Simulation summary

Within rev-vdW-DF2, Cl2OSSr2 (space group C2) is found to have a theoretical minimum direct energy gap of 2.335 eV.
Within MEAM (force field), D03-ordered AlFe3 (uniaxial [110] strain of +0.75%) is found to have an atomic volume of 12.0 Å^3/atom.
CsCl-type AlFe (uniaxial [110] strain of +1%) was studied in DFT (PBEsol), where its magnetization M equals 0.34 μB/atom.
CGaNb2 MAX phase (space group P63/mmc) (uniaxial [11-20] strain of +2.4%) was studied in hybrid DFT (HSE06), where its atomic volume equals 14.4 Å^3/atom.
Fe2InSi (space group P4/mmm) (antiferromagnetic order between adjacent (110) planes) was studied in DFT (r2SCAN), where its near-Fermi-level density of states (DOS, window half-width ≈ 0.4 eV) equals 0.916 states/eV per atom, its largest local spin magnetic moment μ_spin equals 2.090 Bohr magnetons and its E − EFM (reference started ferromagnetic) equals 48.54 meV per Fe atom.
Ir5Ni4 (space group I4/mmm) was studied in DFT (r2SCAN), where its atomic volume equals 12.9 Å^3/atom.
Within rigid-ion Morse (force field), tetragonal CaO3Ti perovskite is found to have a min. optical phonon freq. at Γ (imag. as negative) of -94.69 cm-1.
LiVPtZn (space group F-43m) (on the lattice of LiNbPtZn) was studied in DFT (PBEsol), where its longitudinal acoustic velocity (polycrystalline average) equals 4.380 km/s, its vt (polycrystal) equals 2.455 km/s and its Debye temperature (elastic) equals 335.2 K.
high-temperature tetragonal La2NiO4 was studied in DFT (r2SCAN), where its magnetization M equals 0.28 μB/atom.
Within PBE0, Ca2Se2Te (space group I4/mmm) is found to have a theoretical minimum direct energy gap of 2.378 eV and a median optical transition energy of 5.282 eV.
CoFe2MnNi (space group Fmm2) (uniaxial [010] strain of +2%) was studied in PBEsol+DMFT, where its maximum dynamically screened moment of a d shell in the paramagnetic state equals 1.759 Bohr magnetons and its largest instantaneous d-shell moment m_inst equals 2.442 Bohr magnetons.
FeCo3B4 (space group Pm) (-1.5% uniaxial strain along [010]) was studied in PET-OMat-S (machine-learned potential), where its atomic volume equals 7.8 Å^3/atom.
Within TASK, D019 Ti3Sn (space group P63/mmc) (-2% biaxial strain in the (0001) plane) (remark: doubtful: the average over energy may be far from the value at the Fermi level itself, and can even change the other way) is found to have a near-Fermi-level density of states (DOS, window half-width ≈ 0.2 eV) of 0.950 states/eV per atom.
A15 Nb3Si (space group Pm-3n) (+1.2% biaxial strain in the (111) plane) was studied in PBEsol+DMFT, where its maximum dynamically screened moment of a d shell in the paramagnetic state equals 0.159 Bohr magnetons, its largest instantaneous d-shell moment m_inst equals 1.729 Bohr magnetons and its quasiparticle mass enhancement equals 1.119.
P4S9 (space group P21/c) (uniaxial [100] strain of -2%) was studied in r²SCAN+D3(BJ), where its a equals 8.361 Å, its b-axis length equals 12.81 Å, its c-axis length equals 13.09 Å, its crystallographic density Dx equals 2.131 g/cm3, its mean nearest-neighbour (NN) spacing equals 2.014 Å and its shortest bond length from S to its first coordination sphere equals 1.911 Å. In experiments on P4S9 (P21/c), b = 12.637, c = 13.166 Å (X-ray diffraction, on the paper's own axes). In experiments on unstrained P4S9 (phase not stated), the density is 2.08 g/cm³.
MgTe (space group P42/mnm) was studied in WC, where its photon energy at which the absorption coefficient reaches 10 μm⁻¹ equals 3.319 eV, its reflectance R at λ = 589 nm equals 20.77 %, its refractive index at 589 nm equals 2.675, its k (589 nm) equals 0.000, its refractive index at 193 nm equals 1.445 and its k (193 nm) equals 2.315.
Mg5RhCu (space group P4/mmm) was studied in DFT (PBEsol), where its min. optical phonon freq. at Γ (imag. as negative) equals 74.32 cm-1.
Within DFT (r2SCAN), WPt6Sn (space group P4/mmm) is found to have a heat of formation of -0.25 eV/atom.
Li3Pd2PtSc3Si3 (space group Imm2) was studied in DFT (PBEsol), where its heat of formation equals -0.85 eV/atom.
BaCaHf2O6 (space group Fm-3m) was studied in DFT (r2SCAN), where its atomic volume equals 14.1 Å^3/atom.
Ca2Ir4Si3Zn (space group P-4m2) was studied in DFT (r2SCAN), where its compression modulus equals 162 GPa.
Within DFT (PBEsol), Hg2MgMn2Te5 (space group Cm) (antiferromagnetic order between adjacent (010) planes) is found to have a magnetization M of 0.00 μB/atom.
Within RPA@r²SCAN, V5W2 (space group R-3m) is found to have a heat of formation of -0.04 eV/atom.
Within DFT (r2SCAN), Cs2Se5 (space group C2/m) (constrained to the Cs2Te5 lattice) is found to have a mean nearest-neighbour (NN) spacing of 2.818 Å and a mean first-shell distance ⟨R⟩ for the Se site of 2.923 Å.
epsilon-NTi2 (uniaxial [001] strain of -1.5%) was studied in DFT (r2SCAN), where its strain averaged over the two transverse directions equals 0.308 %.
Within DFT (r2SCAN), GaO8Pb4Ta (space group Cmmm) (pressure: 2 GPa) is found to have an a of 5.547 Å, a b-axis length of 12.90 Å, a c-axis length of 5.541 Å, a crystallographic density Dx of 10.11 g/cm3, a mean nearest-neighbour (NN) spacing of 2.125 Å and a shortest bond length from Pb to its first coordination sphere of 2.403 Å.
La2Ti2O7 (space group P21) was studied in r²SCAN+D3(BJ), where its orientationally averaged effective hole mass (harmonic average) equals 2.130 m0.
Within HSE06+D3(BJ), H2O3V (space group C2/c) (antiferromagnetic order between adjacent (001) planes) is found to have a theoretical VBM–CBM gap of 3.26 eV.
C2N2TaW3 (space group Cm) (uniaxial [001] strain of +1.6%) was studied in DFT (LDA), where its near-Fermi-level density of states (DOS, window half-width ≈ 0.2 eV) equals 0.231 states/eV per atom.
CSi3Sn4 (space group Amm2) was studied in hybrid DFT (HSE06), where its near-Fermi-level density of states (DOS, window half-width ≈ 0.2 eV) equals 0.035 states/eV per atom.
Co2MoPt3 (space group P-6m2) was studied in PET-OMat-S (machine-learned potential) (remark: without LO-TO splitting), where its highest optical phonon frequency at Γ equals 237 cm-1.
HgZn3Se4 (space group I-42m) was studied in TASK, where its orientationally averaged effective hole mass (harmonic average) equals 0.300 m0.